GaAlN2 [P3m1]; MACE-MPA-0+D3(BJ) (machine-learned potential); second-order elastic constant C44: 91.75 GPa; Hill-averaged Poisson ratio: 0.251; Vickers hardness H_V from an empirical formula: 16.13 GPa; aggregate compressional wave velocity V_P: 8.241 km/s; speed of sound (shear waves, polycrystal): 4.754 km/s; θ_D^el: 707.6 K
Ca2ZrTiO6 [P4/mmm]; rigid-ion Morse (force field); second-order elastic constant C44: 79.63 GPa
body-centered cubic tantalum; GGA-PBEsol; second-order elastic constant C44: 75.91 GPa; Hill-averaged Poisson ratio: 0.349; aggregate compressional wave velocity V_P: 4.198 km/s; speed of sound (shear waves, polycrystal): 2.024 km/s; θ_D^el: 259.9 K [measured: C44 = 82 GPa (single crystal, 300 K), Poisson's ratio = 0.342 (bcc), longitudinal speed of sound = 4.16 km/s, transverse speed of sound = 2.09 km/s (polycrystal), Debye temperature = 240 K (compiled low-temperature limit)]
TiMoAgCu2 [I4mm]; MACE-MPA-0 (machine-learned potential); second-order elastic constant C44: 68.15 GPa; Hill-averaged Poisson ratio: 0.368; aggregate compressional wave velocity V_P: 4.678 km/s; speed of sound (shear waves, polycrystal): 2.138 km/s; θ_D^el: 291.5 K
PdFe2Co [P3m1]; MACE-MPA-0 (machine-learned potential); second-order elastic constant C44: 38.45 GPa; Hill-averaged Poisson ratio: 0.379; aggregate compressional wave velocity V_P: 4.952 km/s; speed of sound (shear waves, polycrystal): 2.189 km/s; θ_D^el: 313.4 K
In3PAs2 [P3m1]; PET-OMat-S (machine-learned potential); second-order elastic constant C44: 24.09 GPa; Hill-averaged Poisson ratio: 0.271; Vickers hardness H_V from an empirical formula: 4.179 GPa; aggregate compressional wave velocity V_P: 4.162 km/s; speed of sound (shear waves, polycrystal): 2.332 km/s; θ_D^el: 252.8 K
Ga5PAs4 [R3m]; GFN1-xTB (tight binding); second-order elastic constant C44: 27.91 GPa; Hill-averaged Poisson ratio: 0.274; Vickers hardness H_V from an empirical formula: 4.726 GPa; aggregate compressional wave velocity V_P: 4.594 km/s; speed of sound (shear waves, polycrystal): 2.564 km/s; θ_D^el: 295.9 K
Hg2SSe [R-3m]; PET-OMat-S (machine-learned potential); second-order elastic constant C44: 21.56 GPa; Hill-averaged Poisson ratio: 0.344; aggregate compressional wave velocity V_P: 3.073 km/s; speed of sound (shear waves, polycrystal): 1.499 km/s; θ_D^el: 176.1 K
Hf2MoCN2 [P-3m1]; SevenNet-0 (machine-learned potential); second-order elastic constant C44: 105.6 GPa; Hill-averaged Poisson ratio: 0.384; aggregate compressional wave velocity V_P: 5.685 km/s; speed of sound (shear waves, polycrystal): 2.468 km/s; θ_D^el: 368.7 K
rock-salt hafnium nitride [Fm-3m], keeping the ScN lattice; GGA-PBE; second-order elastic constant C44: 119.0 GPa; Hill-averaged Poisson ratio: 0.264; aggregate compressional wave velocity V_P: 6.079 km/s; speed of sound (shear waves, polycrystal): 3.440 km/s; θ_D^el: 504.9 K [measured: unstrained HfN (B1, Fm-3m): Debye temperature = 421 K (calorimetric, computed per mole of metal atoms only, low-temperature specific heat); unstrained HfN (cubic, Fm-3m): Poisson's ratio = 0.25; unstrained HfN (rock salt, Fm-3m): C44 = 150 GPa]
Zr2GeO6 [P-3m1]; SevenNet-l3i5+D3(BJ) (machine-learned potential); second-order elastic constant C44: 141.2 GPa; Hill-averaged Poisson ratio: 0.374; aggregate compressional wave velocity V_P: 7.306 km/s; speed of sound (shear waves, polycrystal): 3.273 km/s; θ_D^el: 500.5 K
Hf3Si3N8 [P-6]; PET-OMat-S (machine-learned potential); second-order elastic constant C44: 37.08 GPa; Hill-averaged Poisson ratio: 0.371; aggregate compressional wave velocity V_P: 5.768 km/s; speed of sound (shear waves, polycrystal): 2.610 km/s; θ_D^el: 366.5 K
Ga3P2As [P3m1]; GFN1-xTB (tight binding); second-order elastic constant C44: 31.48 GPa; Hill-averaged Poisson ratio: 0.275; Vickers hardness H_V from an empirical formula: 5.193 GPa; aggregate compressional wave velocity V_P: 5.156 km/s; speed of sound (shear waves, polycrystal): 2.872 km/s; θ_D^el: 334.9 K
Pd (palladium) [Fm-3m]; GGA-PBE; second-order elastic constant C44: 67.68 GPa; Hill-averaged Poisson ratio: 0.376; aggregate compressional wave velocity V_P: 4.473 km/s; speed of sound (shear waves, polycrystal): 1.995 km/s; θ_D^el: 268.9 K [measured: C44 = 71.73 GPa (fcc, single crystal, 300 K, adiabatic), Poisson's ratio = 0.39 (fcc), longitudinal speed of sound = 4.599 km/s (298 K, quasi-isotropic), transverse speed of sound = 1.958 km/s (298 K, quasi-isotropic), Debye temperature = 275 K]
In4GaSb5 [I-4m2]; PET-OMAD-S (machine-learned potential); second-order elastic constant C44: 27.36 GPa; Hill-averaged Poisson ratio: 0.295; Vickers hardness H_V from an empirical formula: 3.005 GPa; aggregate compressional wave velocity V_P: 3.474 km/s; speed of sound (shear waves, polycrystal): 1.875 km/s; θ_D^el: 193.5 K
MnPbSTe [R3m]; MACE-MPA-0 (machine-learned potential) (remark: not the ground state; doubtful: it relaxed to a cell whose proportions differ from the given one's by over 8%); second-order elastic constant C44: 21.17 GPa; Hill-averaged Poisson ratio: 0.356; aggregate compressional wave velocity V_P: 3.123 km/s; speed of sound (shear waves, polycrystal): 1.476 km/s; θ_D^el: 168.3 K
TaWCo6 [P4/mmm]; EAM (force field); second-order elastic constant C44: 123.4 GPa; Hill-averaged Poisson ratio: 0.384; aggregate compressional wave velocity V_P: 4.843 km/s; speed of sound (shear waves, polycrystal): 2.102 km/s; θ_D^el: 306.2 K
Sn2SeTe [R-3m], keeping the Pb2SeTe lattice; PET-OMat-S (machine-learned potential); second-order elastic constant C44: 27.01 GPa; Hill-averaged Poisson ratio: 0.266; aggregate compressional wave velocity V_P: 3.107 km/s; speed of sound (shear waves, polycrystal): 1.755 km/s; θ_D^el: 181.9 K
AuAg2Sn [P-6m2]; GGA-PBEsol; second-order elastic constant C44: 7.45 GPa; direction-averaged Drude plasma frequency: 8.351 eV; unscreened plasma energy in the basal plane: 8.807 eV; intraband plasma energy for polarisation parallel to the c axis: 7.357 eV; ⟨ρλ⟩ (orientational average): 9.186 10⁻¹⁶ Ω m²; in-plane ρλ product: 8.175 10⁻¹⁶ Ω m²
L10 PtPd; PET-OMAD-S (machine-learned potential); second-order elastic constant C44: 71.60 GPa
CuHgO2 [P3m1]; GGA-PBEsol; second-order elastic constant C44: -2.46 GPa
BaZrO2I2 [P4mm]; SevenNet-0+D3(BJ) (machine-learned potential); second-order elastic constant C44: 9.60 GPa; Hill-averaged Poisson ratio: 0.265
HfAlC2 [P4/mmm]; PET-OMAD-S (machine-learned potential); second-order elastic constant C44: 73.20 GPa; Hill-averaged Poisson ratio: 0.280; aggregate compressional wave velocity V_P: 6.505 km/s; speed of sound (shear waves, polycrystal): 3.594 km/s; θ_D^el: 532.0 K
CdZnSe2 [P3m1]; Stillinger-Weber (force field); second-order elastic constant C44: 24.48 GPa
PdPtNi6 [P4/mmm]; EAM (force field); second-order elastic constant C44: 99.23 GPa
LiTlIn2C2 [P-6m2]; PET-MAD-S 1.6 (machine-learned potential); second-order elastic constant C44: 10.44 GPa
SrSi2 [I4/mmm]; GGA-PBE; second-order elastic constant C44: -13.48 GPa
InAlO3 [R32]; MACE-MPA-0 (machine-learned potential); second-order elastic constant C44: 79.93 GPa; Hill-averaged Poisson ratio: 0.299; aggregate compressional wave velocity V_P: 7.198 km/s; speed of sound (shear waves, polycrystal): 3.855 km/s; θ_D^el: 579.0 K
ScGa3B4O12 [R32]; MACE-MPA-0 (machine-learned potential); second-order elastic constant C44: 42.01 GPa; Hill-averaged Poisson ratio: 0.333; aggregate compressional wave velocity V_P: 7.854 km/s; speed of sound (shear waves, polycrystal): 3.932 km/s; θ_D^el: 617.0 K
CdTe (cadmium telluride) [I-4m2], keeping the MnTe lattice; GGA-PBEsol; second-order elastic constant C44: 12.20 GPa; Hill-averaged Poisson ratio: 0.461; aggregate compressional wave velocity V_P: 3.717 km/s; speed of sound (shear waves, polycrystal): 0.999 km/s; θ_D^el: 110.5 K [measured: unstrained CdTe (F-43m): Debye temperature = 164 K (from elastic constants); unstrained CdTe (zincblende, F-43m): Poisson's ratio = 0.41, longitudinal speed of sound = 3.4 km/s (300 K), transverse speed of sound = 1.7 km/s (300 K)]
PtMn [P4/mmm]; SevenNet-l3i5 (machine-learned potential) (remark: not the ground state); second-order elastic constant C44: 90.50 GPa; Hill-averaged Poisson ratio: 0.383; aggregate compressional wave velocity V_P: 4.399 km/s; speed of sound (shear waves, polycrystal): 1.914 km/s; θ_D^el: 259.8 K
Ni2AgSn [Fm-3m]; GGA-PBEsol; second-order elastic constant C44: 81.14 GPa; Hill-averaged Poisson ratio: 0.395